2H-WTe2 by SCAN (remark: doubtful: it includes the strain energy of another functional's geometry) → ΔHf -0.01 eV per atom [experimental value: WTe2 (Pmn21): formation enthalpy = -38 kJ/mol, or -0.131 eV/atom (single crystal, 298.15 K, fluorine combustion calorimetry)]
BiSb3Se3Te3, 2D sheet by PBEsol → a 4.139 Å, lattice parameter b 7.174 Å, geometric thickness (center to center of the outermost atoms) 7.127 Å
TaMoSe4 [Cm, #8], 2D sheet, 5 layers by rVV10 → density of states within about 0.2 eV of the Fermi energy 0.613 states/eV per atom
C54-TiSi2 (100) surface, 6.0 Å film by PET-OMAD-S (machine-learned potential) → E_surf 2.29 J/m^2
InGa5Se6, 2D sheet by PBE0@PBE (remark: doubtful) → ionization potential 6.65 eV
GeBiSbSe4 [R3m, #160] by rev-vdW-DF2 → mean atomic volume 26.6 Å3/atom
ordered In0.5Ga0.5P0.5As0.5 (11-20) surface [R3m, #160], 8.3 Å film by SCAN → calculated minimum vertical band gap 1.365 eV
In2BAs3 (11-20) surface [P3m1, #156], 8.1 Å film by PBE → ionization potential 4.74 eV
ordered Mg0.5Cd0.5Cl2 [C2/m, #12], 2D sheet, 2 layers by WC → ionization potential 7.86 eV
CoCuAl2 [P4/mmm] by PET-OMat-S (machine-learned potential) → ΔHf -0.41 eV per atom
ordered In0.5Ga0.5Se0.75Te0.25 [P3m1, #156] by PBE+D3(BJ) → a 3.982 Å, c 16.42 Å
In3Ga2AlP6 [Pm, #6] by GFN1-xTB (tight binding) → bulk modulus K 72 GPa
Ta2CrSi6 (001) surface [C222, #21], 12.9 Å film by PBEsol (remark: doubtful) → workfunction 3.92 eV
orthorhombic GeS [Pnma, #62], 2D sheet, 1 layer by PBE0@PBE → calculated minimum vertical band gap 3.161 eV [experimental value: bulk GeS (Pnma): smallest direct gap = 1.7 eV (single crystal, 20 K, photoreflectance)]
In2GaAsSb2 [Imm2] by r2SCAN → ΔHf -0.02 eV per atom
HfPdSi [Pnma, #62] by LDA (remark: doubtful: it includes the strain energy of another functional's geometry) → ΔHf -1.04 eV per atom